Computed values

1. ScAgSe2 (scandium silver selenide) in P-3m1, No. 164, +2.25% biaxial strain parallel to (10-10), zero out-of-plane strain: mBJ (remark: doubtful) conduction-band effective mass 0.77 m0
2. Sr-Y-Ga compound SrYGa8 in C2/m, No. 12: MACE-MPA-0 (machine-learned potential) (remark: doubtful: it relaxed to a cell whose proportions differ from the given one's by over 8%) B0 46 GPa
3. GeBr4 in C2/c, at 8 GPa: r²SCAN+D3(BJ) cell volume per atom 24 A^3/atom [experiment: GeBr4 (P21/c) at ambient pressure: volume 34.68 Å³/atom (93 K, diffraction)]
4. NiAs-type niobium monosulfide: DFT (r2SCAN) elastic stiffness coefficient c13 138.2 GPa, elastic stiffness coefficient c33 356.8 GPa, elastic stiffness coefficient c44 177.3 GPa, νH 0.263, longitudinal sound speed in the polycrystalline material 7.015 km s⁻¹, polycrystalline shear wave velocity 3.976 km s⁻¹
5. SiN2 in Pa-3, +1.2% biaxial strain in the (001) plane: optB86b-vdW conduction-band effective mass 0.65 m0
6. CaMg3La2Pt4 in C222: hybrid DFT (HSE06) calculated band-gap energy 0.0 eV
7. In-Al compound InAl2 in P-3m1, No. 164, (0001) plane strained biaxially by -3%: PET-MAD-S 1.6 (machine-learned potential) strain energy Es 10.76 meV per atom, ⟨σ∥⟩ (tension positive) -3.359 GPa
8. Hf2Ir2Co2InSn in P-4m2: PET-OMat-S (machine-learned potential) elastic stiffness coefficient c44 65.45 GPa, νH 0.338, longitudinal sound speed in the polycrystalline material 4.113 km s⁻¹, polycrystalline shear wave velocity 2.035 km s⁻¹, elastic-constant Debye temperature TD 265.3 K
9. Ba-Sr-Li compound BaSr2Li4 in Immm, No. 71: PET-OMat-S (machine-learned potential) (remark: without LO-TO splitting) maximum zone-center phonon frequency (no LO-TO splitting) 270 cm⁻¹
10. Sc2SeO5 in Aem2: rVV10 cell volume per atom 13 A^3/atom
11. LaFe2Ge (lanthanum iron germanide) in P6_3/mmc, No. 194: WC calculated band-gap energy 0.0 eV
12. Nb3PtO8 in Cm: DFT (PBEsol) cell volume per atom 14 A^3/atom